When the (010) face of CaYIr2Ga [Imm2] (8.6 Å film) is calculated with DFT (PBEsol), the surface energy is 1.6 J/m2.
We ran N12 on the (10-11) face of lutetium oxide [R-3c] (9.2 Å film) (remark: doubtful: it includes the strain energy of another functional's geometry) and found that its surface energy is 1.7 J/m2.
We ran optB88-vdW on the (100) face of CoPdP [P4/nmm] (5.3 Å film) and found that its computed band gap is 0.0 eV.
When a neutral Ni monovacancy (V_{Ni}) (site 2 of 2) in G-phase Ti6Ni7Al16 (29-atom cell) is calculated with DFT-LDA, the density of states within about 0.4 eV of the Fermi level is 0.475 states/eV per atom.
When a neutral O interstitial in NiAuZn6 [P4/mmm] (32-atom cell, from the pure elements) is calculated with SOGGA (remark: doubtful: it includes the strain energy of another functional's geometry), the formation energy is 0.3 eV.
We ran DFT (PBEsol) on LaLuCu2O6 [R32] (remark: doubtful: the cell and its end members may not have kept one structure) and found that its energy of mixing from LaCuO3 and LuCuO3 in the R-3c structure is 14.39 meV/atom.
We ran DFT (r2SCAN) on Ba3NiRu2Ir3Sb4As2 [C2] and found that its density is 8.790 g/cm³, its mean distance to the nearest neighbour is 2.675 Å, its lattice constant a is 13.12 Å, its lattice constant b is 6.088 Å, its lattice constant c is 11.01 Å and its β of the conventional cell is 125.9 °.
We ran r2SCAN+rVV10 on neutral interstitial N (N_{i}) in Nb3Mo3CoAl [R3] (32-atom cell, from the pure elements) (remark: doubtful: it includes the strain energy of another functional's geometry) and found that its formation energy is -0.8 eV.
We ran hybrid DFT (HSE06) on GaSiSn2Bi2 [Pm] and found that its computed band gap is 0.0 eV.
We ran DFT (PBEsol) on the (111) face of Pd6BBi2 [Fm-3m] (19.3 Å film) and found that its density of states within about 0.2 eV of the Fermi level is 0.560 states/eV per atom.
We ran DFT-LDA on a neutral Mo monovacancy (V_{Mo}) in ZnMoN2 [P6_3mc] (32-atom cell) and found that its computed gap between filled and empty levels is 0.000 eV.
We ran PET-MAD-S 1.6 (machine-learned potential) on a neutral Sr vacancy (site 1 of 2) in SrAs [P-6m2] (32-atom cell, As-rich) and found that its formation energy is 1.7 eV.
When Ni substituting for Co in Sr2CoTeO6 [P21/c] (1 in 4) is calculated with PBEsol+DMFT, the largest lasting moment of a d shell in the paramagnet is 2.833 μB and the largest instantaneous moment of a d shell is 2.863 μB.
When the (101) face of Rb2TeCl2Br4 [I4/m] (18.3 Å film) is calculated with DFT-LDA (remark: doubtful: it includes the strain energy of another functional's geometry), the surface energy is 0.1 J/m2.
We ran optB86b-vdW on the (11-20) surface of CsNaPH [P3m1] (10.2 Å film) and found that its ionization potential is 3.0 eV.
When Bi on the Ti site (Bi_{Ti}) (6-fold site) in LiScTi2O6 [R3] (1 in 8) is calculated with DFT (r2SCAN), the net spin moment of the cell is 1 μB and the largest spin moment on one atom is 0.150 μB.
We ran hybrid DFT (HSE06) on the (001) face of ZrNiSi2 [Cmcm] (3.8 Å film) (remark: doubtful: it includes the strain energy of another functional's geometry) and found that its surface energy is 1.7 J/m2.
When ZrRu [Cmcm] is calculated with hybrid DFT (HSE06), the computed band gap is 0.0 eV.
When the (101) face of MoSi2-type Au2Al [I4/mmm] (9.3 Å film) is calculated with MS0, the work function is 4.6 eV.
When Sr4Mg2BiP3 [Cm] is calculated with DFT (r2SCAN), the density is 3.994 g/cm³, the mean distance to the nearest neighbour is 2.819 Å, the lattice constant a is 16.68 Å, the lattice constant b is 4.436 Å, the lattice constant c is 7.880 Å and the β of the conventional cell is 91.41 °.
When the (110) surface of IrCu8 [I4/mmm] (10.8 Å film) is calculated with rMS-RPBEl, the density of states within about 0.2 eV of the Fermi level is 0.474 states/eV per atom.
When RhPS [P2_13] is calculated with PET-OMAD-S+D3(BJ) (machine-learned potential), the formation energy is -0.9 eV/atom.
When a sheet of MgMn2O8 [P-3m1] (3 layers) is calculated with r2SCAN+D3(BJ) (remark: doubtful), the hole mass (harmonic mean over directions) is 2.162 m_e.
When a neutral Cu vacancy in Cu3SbSe4 [P-43m] (32-atom cell, from the pure elements) is calculated with DFT-LDA (remark: doubtful: it includes the strain energy of another functional's geometry), the formation energy is 0.9 eV.
We ran DFT (PBEsol) on a neutral Ni monovacancy (V_{Ni}) (site 1 of 4) in LaY3Ni8 [Cm] (36-atom cell) and found that its density of states within about 0.4 eV of the Fermi level is 0.689 states/eV per atom.
When Hf2ZrSe4 [P1] is calculated with DFT (r2SCAN), the density is 8.186 g/cm³, the mean distance to the nearest neighbour is 2.671 Å, the mean distance from Zr to its 6 nearest neighbours is 2.769 Å and the mean distance from Hf to its 6 nearest neighbours is 2.719 Å.
When chalcopyrite-type zinc tin antimonide is calculated with DFT (PBEsol), the bulk modulus is 47 GPa. Experimentally, ZnSnSb2 (I-42d) has a bulk modulus of 52.6 GPa (polycrystal, from pulse-echo speeds of sound extrapolated to zero porosity).
We ran DFT (r2SCAN) on the (110) surface of Nb5Mo3 [P4/mmm] (11.3 Å film) and found that its surface energy is 2.6 J/m2.
When RuAl2 [Fddd] is calculated with vdW-DF-cx, the computed gap between filled and empty levels is 0.071 eV.
When In2GaAs2Sb [P-3m1] is calculated with DFT (r2SCAN), the volume is 23 Å³/atom.
We ran MACE-MPA-0 (machine-learned potential) on the (110) face of Ta2Pd [Fmmm] (13.8 Å film) and found that its surface energy is 2.4 J/m2.
When a neutral Cd monovacancy (V_{Cd}) (site 2 of 4) in Cd2ZnSSe2 [Pm] (48-atom cell) is calculated with PBEsol+D3(BJ), the computed widest gap near the Fermi level is 0.653 eV and the computed gap between filled and empty levels is 0.000 eV.